DFT results

formula, symmetry, system, functional, result, observed
ilmenite (TiFeO3), -, -2.4% biaxial strain in the (0001) plane, PBE, volume 10.3 Å³/atom, unstrained TiFeO3 (R-3): volume 10.53 Å³/atom (diffraction)
Ca2TiNbO6 (calcium titanium niobium oxide), Pmm2, -, PBEsol, density 4.335 g/cm³; mean distance to the nearest neighbour 2.039 Å; lattice constant a 3.930 Å; lattice constant b 7.854 Å; lattice constant c 3.933 Å; mean distance from the Ti site to its 5 nearest neighbours 1.946 Å, -
InGaBAs3, P3m1, -, r2SCAN+D3(BJ), density of states within about 0.2 eV of the Fermi level 0.036 states/eV per atom, -
Mg6ZnSe7, R-3m, -, MACE-MPA-0 (machine-learned potential), elastic constant C44 35.99 GPa; Poisson's ratio (Hill average) 0.248; longitudinal speed of sound in a polycrystal 5.071 km/s; transverse speed of sound in a polycrystal 2.934 km/s; elastic Debye temperature 353.7 K, -